Simulation summary

| Compound | Space group | System | Functional | Computed band gap [eV] | observed |
|---|---|---|---|---|---|
| orthorhombic Cu2GeS3 | Imm2, No. 44 | at a pressure of 10 GPa | PBEsol | 0.00 | Cu2GeS3 (Cc) at ambient pressure: band gap 1.59 eV (exciton photoluminescence) |
| rhombohedral CaInBr3 (calcium indium bromide) | R3m, No. 160 | in the CaInCl3 lattice | DD-RSH-CAM | 5.20 | - |
| tetragonal V5Mn4Cu intermetallic | P4/mmm, No. 123 | at a pressure of 9 GPa | vdW-DF-cx | 0.00 | - |
| triclinic C4H8N10S8 | P-1, No. 2 | - | HSE06+D3(BJ) | 1.87 | - |
| orthorhombic ZnSiSbP | I212121, No. 24 | - | PBEsol | 0.35 | - |
| trigonal ZrTi2Pt3Si3 (zirconium titanium platinum silicide) | P3m1, No. 156 | under biaxial strain of +2% in the (0001) plane | M08-SO | 3.52 | - |
| chalcopyrite CuAlTe2 | - | - | TASK | 2.34 | band gap 2.06 eV |
| orthorhombic ordered Hf0.5Zr0.5OSe | Pmm2, No. 25 | at a pressure of 4 GPa | HSE06@PBE | 1.79 | - |